First-principles data

Compound  Space group  Case  experiment  Method  Result
cinnabar HgTe  -  -3.6% uniaxial strain along [0001]  unstrained HgTe (F-43m): band gap = 0 eV (a semimetal, at an unstated temperature)  MN12-L  calculated smallest direct gap 0.967 eV
C7H6Cl4N2O2  Cc, No. 9  at 2 GPa  -  rVV10  calculated smallest direct gap 2.602 eV
In2K2S3Te  C2, No. 5  -  -  HSEsol  calculated smallest direct gap 2.678 eV
SnPb2S3  Pmmn, No. 59  +0.5% biaxial strain in the (001) plane  -  sX-LDA  calculated smallest direct gap 0.891 eV
SiGe4  R-3m  at 3 GPa  Si0.2Ge0.8 (hexagonal (lonsdaleite, 2H) random alloy, P63/mmc): band gap = 0.57 eV (nanostructure, 4 K, photoluminescence)  GW (G0W0@HSE06)  calculated smallest direct gap 1.346 eV
CdHgS2  Pna21  +1.5% biaxial strain in the (001) plane, other dimensions held  -  hybrid DFT (HSE06)  calculated smallest direct gap 1.242 eV; hole mass (harmonic mean over directions) 0.287 m_e; energy relative to the unstrained cell 4.734 meV/atom; mean in-plane stress, positive in tension 1.908 GPa
Ta2CdO6  P42/mnm, No. 136  -  -  hybrid DFT (HSE06)  calculated smallest direct gap 4.190 eV
cubic Li2S  -  -  -  PBE0  calculated smallest direct gap 6.157 eV